When Ca2SbF4 (P-3m1, no. 164) (compare: mixture) is calculated with PBE, the PBE-optimized volume is 17.80 Å^3/atom and the formation energy ΔE_f at the Perdew–Burke–Ernzerhof level is -3.321 eV atom⁻¹.
We ran PBE on K4Ta3NbO12 (R-3m, no. 166) (compare: mixture) and found that its PBE-optimized volume is 15.18 Å^3/atom and its formation energy ΔE_f at the Perdew–Burke–Ernzerhof level is -2.595 eV atom⁻¹.
We ran PBE on Y2Rh3PtSi4 (Ibam, no. 72) (compare: mixture) and found that its PBE-optimized volume is 16.61 Å^3/atom and its formation energy ΔE_f at the Perdew–Burke–Ernzerhof level is -1.106 eV atom⁻¹.
We ran PBE on Mn2CuGa (P4/nmm) (compare: mixture) and found that its PBE-optimized volume is 12.76 Å^3/atom, its formation energy ΔE_f at the Perdew–Burke–Ernzerhof level is -0.045 eV atom⁻¹ and its maximum atomic magnetic moment (PBE) is 3.06 μB.
We ran PBE on Li4CoO4 (Cmcm, no. 63) (compare: mixture) and found that its PBE-optimized volume is 9.96 Å^3/atom, its formation energy ΔE_f at the Perdew–Burke–Ernzerhof level is -1.583 eV atom⁻¹ and its maximum atomic magnetic moment (PBE) is 2.83 μB.
We ran PBE on Zr6Pt16Si7 (Fm-3m, no. 225) (compare: mixture) and found that its PBE-optimized volume is 16.05 Å^3/atom and its formation energy ΔE_f at the Perdew–Burke–Ernzerhof level is -0.963 eV atom⁻¹.
When TiTa4N5 (P63/mmc) (compare: mixture) is calculated with PBE, the PBE-optimized volume is 10.62 Å^3/atom, the formation energy ΔE_f at the Perdew–Burke–Ernzerhof level is -1.227 eV atom⁻¹ and the maximum atomic magnetic moment (PBE) is 0.00 μB.
When LiCu3O4 (Pm-3n, no. 223) (compare: mixture) is calculated with PBE, the PBE-optimized volume is 9.88 Å^3/atom, the formation energy ΔE_f at the Perdew–Burke–Ernzerhof level is -0.816 eV atom⁻¹ and the maximum atomic magnetic moment (PBE) is 0.00 μB.
When rock-salt NbC (Fm-3m) (compare: mixture) is calculated with PBE, the PBE-optimized volume is 11.28 Å^3/atom and the formation energy ΔE_f at the Perdew–Burke–Ernzerhof level is -0.543 eV atom⁻¹. Measurements on NbC (Fm-3m) find a volume of 11.16 Å³/atom (diffraction) and a formation enthalpy of -138.9 kJ/mol (298 K).
When TlPb2CmTe4 (I4/mmm, no. 139) (compare: mixture) is calculated with PBE, the PBE-optimized volume is 35.44 Å^3/atom, the formation energy ΔE_f at the Perdew–Burke–Ernzerhof level is -0.654 eV atom⁻¹ and the maximum atomic magnetic moment (PBE) is 6.73 μB.
We ran PBE on La2CBr2 (P-3m1) (compare: mixture) and found that its PBE-optimized volume is 31.28 Å^3/atom and its formation energy ΔE_f at the Perdew–Burke–Ernzerhof level is -1.174 eV atom⁻¹.
We ran PBE on Cs2Rb2Al5F19 (P4/mmm, no. 123) (compare: mixture) and found that its PBE-optimized volume is 14.96 Å^3/atom and its formation energy ΔE_f at the Perdew–Burke–Ernzerhof level is -3.320 eV atom⁻¹.
When Pb2Fe(CN)6 (P-3) (compare: mixture) is calculated with PBE, the PBE-optimized volume is 17.60 Å^3/atom and the formation energy ΔE_f at the Perdew–Burke–Ernzerhof level is 0.200 eV atom⁻¹.
We ran PBE on ThSnOS2 (P4/nmm, no. 129) (compare: mixture) and found that its PBE-optimized volume is 21.42 Å^3/atom and its formation energy ΔE_f at the Perdew–Burke–Ernzerhof level is -1.961 eV atom⁻¹.
When KBaNbO4 (C2/m, no. 12) (compare: mixture) is calculated with PBE, the PBE-optimized volume is 19.15 Å^3/atom and the formation energy ΔE_f at the Perdew–Burke–Ernzerhof level is -2.655 eV atom⁻¹.
We ran PBE on Bi4O5Se (P2/c) (compare: mixture) and found that its PBE-optimized volume is 18.80 Å^3/atom and its formation energy ΔE_f at the Perdew–Burke–Ernzerhof level is -1.043 eV atom⁻¹.